Computed values

AlTaS4 in Cmmm, +2% uniaxial strain along [100]
functional: DFT (r2SCAN)
calculated band gap: 0.0 eV

Al2Ga3InN6 in Cm, No. 8
functional: HSE06@PBE
calculated band gap: 3.0 eV

Cd2SeTe in P-4m2, No. 115
functional: PBE+D3(BJ)
calculated band gap: 0.5 eV

CdHgS2 in R3m
functional: hybrid DFT (HSE06)
calculated band gap: 1.2 eV

Sn2Pd4Au3 in P-3m1, No. 164
functional: DFT (PBEsol)
calculated band gap: 0.0 eV

TiMg2O4 in P-3m1, No. 164, fixed Mg2SiO4 cell
functional: PBE0
calculated band gap: 6.9 eV

diamond cubic Si
functional: B3LYP
calculated band gap: 1.9 eV
experimental value: band gap 1.12 eV (adamantine, 300 K)

Ga2BiN3 in P3m1, No. 156, fixed InGa2N3 cell
functional: HSE03
remark: doubtful: the step to a band edge, which was taken from another method's bands, may not hold here
calculated band gap: 0.2 eV

cubic perovskite CdCsCl3
functional: hybrid DFT (HSE06)
calculated band gap: 2.9 eV
experimental value: CdCsCl3 (P63/mmc): optical gap 4.75 eV (optical absorption)

CeO in Fm-3m, No. 225
functional: DFT (PBE)
calculated band gap: 0.0 eV

Cd2OTe in P3m1, No. 156, under 1 GPa
functional: DFT (PBE)
calculated band gap: 0.0 eV

In3Ga2AlP6 in P3m1, +2.4% biaxial strain in the (0001) plane
functional: rev-vdW-DF2
calculated band gap: 0.5 eV

V3B4 in Immm, No. 71, (001) plane strained biaxially by +0.8%
functional: DFT (PBEsol)
calculated band gap: 0.0 eV

PbSn3O4 in Cm
functional: DFT (PBE)
calculated band gap: 1.3 eV

BP in F-43m, on the lattice of BAs
functional: DFT (PBE)
calculated band gap: 1.6 eV
experimental value: unstrained BP (F-43m): band gap 2.1 eV

cubic InN, +3% biaxial strain in (111), no Poisson relaxation
functional: DFT (PBE)
calculated band gap: 0.0 eV
experimental value: unstrained InN (zincblende, F-43m): band gap 0.61 eV (direct)

ZnCdSe2 in P3m1, No. 156, under 2 GPa
functional: PBE0@PBE
calculated band gap: 2.4 eV
experimental value: ZnCdSe2 (alloy, F-43m) at ambient pressure: band gap 2.1 eV (experimental value quoted from Adachi's 2009 compilation)

TiZrSr2O6 in I4/m, No. 87
functional: hybrid DFT (HSE06)
calculated band gap: 4.2 eV

GaAlS3 in Cm
functional: DFT (PBEsol)
calculated band gap: 1.3 eV

4H-SiC in P63mc, No. 186, +3.6% biaxial strain in (0001), no Poisson relaxation
functional: PBE0@PBE
calculated band gap: 3.6 eV
experimental value: unstrained SiC (4H polytype, P63mc): band gap 3.26 eV

chalcopyrite SnZnAs2
functional: mBJ
calculated band gap: 0.8 eV
experimental value: band gap 0.73 eV (chalcopyrite, at Γ)

rock-salt RbBr, under 3 GPa
functional: PW91+SOC
calculated band gap: 4.5 eV
experimental value: RbBr (rocksalt, Fm-3m) at ambient pressure: band gap 7.4 eV

MoWSe3Te in P3m1, No. 156
functional: hybrid DFT (HSE06)
calculated band gap: 1.2 eV

W2Hf2CN3 in P-6m2, No. 187
functional: DFT (PBEsol)
calculated band gap: 0.0 eV

LaSF in P4/nmm
functional: GW (G0W0 from PBE)
calculated band gap: 2.7 eV
experimental value: band gap 2.71 eV (powder, diffuse reflectance)

Ca2Si3C in R32, No. 155, +2.4% uniaxial deformation along [1-100]
functional: DFT (PBEsol)
calculated band gap: 0.0 eV

Ir2Ca2O5 in Pbam, No. 55
functional: DFT (r2SCAN)
calculated band gap: 0.0 eV

W3Mo2C5 in Cm
functional: DFT (PBEsol)
calculated band gap: 0.0 eV

InSc7N8 in C2/m, No. 12
functional: hybrid DFT (HSE06)
calculated band gap: 1.5 eV

Ba8Sb4OH2 in I4/mmm, No. 139, (001) plane strained biaxially by -2.4%
functional: RPBE
calculated band gap: 0.7 eV

TaSbO5 in Pm, No. 6
functional: GW (G0W0 from PBEsol)
calculated band gap: 2.6 eV

CdMgSe2 in R3m, No. 160, (10-10) plane strained biaxially by +0.5%
functional: PBE0@PBE
calculated band gap: 2.7 eV